Within r²SCAN, NPdSr2Zn (P4/mmm) is found to have a computed VBM–CBM gap of 0.00 eV.
Within LDA, Cd2HgS2Se (R3m) is found to have a volume of 25.6 Å3/atom.
Experiment gives In0.8Ga0.2P (alloy, F-43m) a band gap of 1.54 eV (single crystal, 300 K, direct, absorption). ordered In0.8Ga0.2P (R3m) was studied in HISS, where its computed minimum direct band gap equals 1.636 eV.
As measured, unstrained TiO2 (anatase, I41/amd) has a highest zone-centre phonon of 639 cm⁻¹ (powder, Raman). anatase titanium dioxide (I4_1/amd) (under uniaxial strain of +0.5% in the [110] direction) was studied in GGA-PBEsol (remark: without LO-TO splitting), where its highest optical phonon frequency at Γ equals 618 cm-1.
AlCaGaZn2 (Imm2) was studied in r²SCAN, where its resistivity ρ at 300 K equals 12.4 uOhm cm.
AlIn3NP3 (Cm) (+5.4% [001]/[010] shear strain) was studied in GGA-PBEsol, where its lowest zone-center optical phonon frequency (negative if imaginary) equals 53.16 cm-1.
Within LDA, CdCl6Mg3Zn2 (C2/m) (remark: doubtful: it includes the strain energy of another functional's geometry) is found to have an excess enthalpy over a mechanical mixture of R-3m MgCdCl2 and R-3m MgZnCl2 of -11.06 meV/atom.
Within HSE06, zirconium monosulfide (P4/nmm) ((001) biaxial strain, ε_∥ = +2%, ε_⊥ = 0) (remark: doubtful) is found to have a DOS near E_F (about ±0.2 eV) of 0.564 states/eV per atom and a mean Fermi speed of 5.297 10⁵ m/s.